Q: What does PBEsol give for α-zirconium (space group P6$_3$/mmc, No. 194) (+1.2% uniaxial strain along [11-20])?
A: The atomic volume is 22.5 Å^3/atom.
Measurements on unstrained Zr (P63/mmc) find a volume of 23.28 Å³/atom (diffraction).

Task: estimate the r2SCAN result for metallic lithium (space group Fm-3m, No. 225).
Answer: mean density of states in a window of roughly ±0.2 eV centred on E$_F$ 0.457 states/eV per atom, mean magnitude of the group velocity on the Fermi surface 8.804 10⁵ m/s, Drude plasma energy ħω_p averaged over directions 6.902 eV and product of resistivity and electron mean free path, averaged over directions 9.593 10⁻¹⁶ Ω m²
Experimentally, Li (Im-3m) has a plasma energy of 6.4 eV (by fitting optical data).

Q: What does GFN1-xTB (tight binding) give for β-elemental tin (+4.5% biaxial strain in the (001) plane)?
A: The E$_{strain}$ is 65.72 meV/atom and the average in-plane stress (tensile positive) is 9.604 GPa.

Task: estimate the r2SCAN result for Ca$_3$GeP (space group Pm-3m, No. 221).
Answer: mean density of states in a window of roughly ±0.2 eV centred on E$_F$ 0.875 states/eV per atom, Voigt–Reuss–Hill shear modulus 24.11 GPa, polycrystalline Young's modulus (Hill) 59.81 GPa, C11 89.73 GPa, C12 12.73 GPa and C44 17.46 GPa

Q: What does r2SCAN give for lunar caustic (space group R-3c, No. 167) (on the lattice of NaNO3)?
A: The average nearest-neighbour interatomic distance is 1.483 angstrom and the ⟨d⟩ from the Ag site to its 6 NNs is 2.363 angstrom.

Task: estimate the LDA result for 2H-aluminum monophosphide.
Answer: CBM effective mass 0.31 m₀

Task: estimate the PET-OMAD-S (machine-learned potential) result for Ti$_2$RuCu (space group P4/mmm, No. 123).
Answer: C44 72.10 GPa, ν$_{VRH}$ 0.321, longitudinal sound speed in the polycrystalline material 5.679 km s⁻¹, S-wave velocity of the polycrystalline material 2.917 km s⁻¹ and Debye temperature from elastic constants 402.8 K

Task: estimate the AM05 result for zinc-blende ZnS (space group F-43m, No. 216) (at 1.5 GPa).
Answer: reciprocal of the direction-averaged inverse hole effective mass 0.376 m₀
When ZnS (zincblende, F-43m) at ambient pressure is measured, the hole mass is 0.59 m_e (300 K).

Task: estimate the PET-OMat-S (machine-learned potential) result for SnSi$_7$ (space group P-4m2, No. 115).
Answer: average κ$_L$ at room temperature 36.54 W m-1 K-1, basal-plane (⊥ c) lattice thermal conductivity at room temperature 44.69 W m-1 K-1, c-axis component of the lattice thermal conductivity tensor at room temperature 20.25 W m-1 K-1 and mean phonon thermal conductivity κ$_{ph}$ at room temperature, excluding phonon-isotope scattering 39.69 W m-1 K-1

Q: What does LDA (VWN) give for AlRhCu6 (space group P-6m2)?
A: The mean density of states in a window of roughly ±0.2 eV centred on E$_F$ is 0.368 states/eV per atom.

Task: estimate the PET-OMAD-S (machine-learned potential) result for nickel diselenide (space group Pa-3, No. 205).
Answer: longitudinal sound speed in the polycrystalline material 4.795 km s⁻¹, S-wave velocity of the polycrystalline material 2.551 km s⁻¹ and Debye temperature from elastic constants 333.3 K
As measured, it has a Debye temperature of 297 K (calorimetric).

Q: What does PET-OMAD-S (machine-learned potential) give for δ-titanium(II) hydride (at 6 GPa)?
A: The lowest optical-branch frequency at the BZ center (negative for an imaginary mode) is 1257 cm⁻¹.